crystal, space group, functional, result, measured
dichlorophosphazene, "I-42d, No. 122", r2SCAN+D4, formation energy -0.75 eV per atom, P4N4Cl8 (phase not stated): formation enthalpy -259.2 kcal/mol (relative to white phosphorus)
Mn3Sb2, "P4_2/nmc, No. 137", r2SCAN, net magnetic moment 0.00 μB per atom, -
TlIrBr6, "R-3m, No. 166", rev-vdW-DF2, volume 35.3 Å³ per atom, -
hafnium nitride chloride, "R-3m, No. 166", HSE06, theoretical least direct gap 3.63 eV, "smallest direct gap 4.0 eV (powder, optical spectroscopy)"
BaAl5, P6/mmm, r2SCAN, volume 21.8 Å³ per atom, -
HfZnAl2, "P3_121, No. 152", r2SCAN, volume 16.4 Å³ per atom, -
BaHgO2, "P6_3/mmc, No. 194", HSE06, "electronic permittivity 3.27; lowest optical vibration at Γ 13 cm⁻¹; highest vibration at Γ, with the longitudinal shift 727 cm⁻¹", -
MgIr6, "R-3, No. 148", "r2SCAN, from the optical spectrum", plasma energy of the free electrons 3.93 eV, -